Simulation summary

| Compound | Space group | System | Theory | Result | experiment |
|---|---|---|---|---|---|
| Fe₂Pt₃Ni₃ | P4mm, No. 99 | - | EAM (force field) | bulk modulus 187 GPa | - |
| Pb₂SnTiO₆ | Pmm2, No. 25 | +2.25% shear deformation between [100] and [010] | DFT (PBE) | mean distance to the nearest neighbour 2.042 Å; shortest distance from Sn to its first shell of neighbours 1.965 Å; longest distance from Sn to its first shell of neighbours 2.078 Å | - |
| BeHgZnTe₃ | Cm, No. 8 | - | MACE-MPA-0+D3(BJ) (machine-learned potential) | volume 28.1 Å³/atom | - |
| CsCl-type LiPd | Pm3̄m, No. 221 | - | WC | volume 12.8 Å³/atom | volume = 13.31 Å³/atom (diffraction) |